PET-OMAD-S (machine-learned potential) run on zinc aluminum selenide (P4̄2m, tetragonal) finished: V/N = 23.4 Å³ per atom [experiment: ZnAl2Se4 (I-4): volume 23.58 Å³/atom (diffraction)]